Calculated properties

Formula, Space group, experiment, Theory, Result
antifluorite magnesium germanide, -, "shear modulus = 46.8 GPa (Voigt average from measured stiffnesses), C11 = 118 GPa (single crystal, 298 K, adiabatic), C12 = 23 GPa (sound velocities), C44 = 46.5 GPa (sound velocities)", r2SCAN, isotropic shear modulus μ (Hill approximation) 49.58 GPa; VRH-averaged elastic modulus E 114.7 GPa; c11 124.2 GPa; c12 21.48 GPa; c44 48.44 GPa
tetragonal TaSiC2, P-4m2, -, PET-OMat-S (machine-learned potential), isotropic shear modulus μ (Hill approximation) 57.13 GPa; VRH-averaged elastic modulus E 155.7 GPa; c11 310.9 GPa; c12 83.51 GPa; c13 152.1 GPa; c33 311.7 GPa
tetragonal InGaAl2Sb4, P-4m2, -, PET-OMat-S (machine-learned potential), isotropic shear modulus μ (Hill approximation) 24.21 GPa; VRH-averaged elastic modulus E 61.25 GPa; c11 79.36 GPa; c12 16.97 GPa; c13 33.13 GPa; c33 66.04 GPa
NaPbI3, Pm-3m, -, PBEsol, isotropic shear modulus μ (Hill approximation) 6.23 GPa; VRH-averaged elastic modulus E 16.69 GPa; c11 43.54 GPa; c12 4.16 GPa; c44 2.13 GPa; Poisson's ratio (Voigt–Reuss–Hill average) 0.339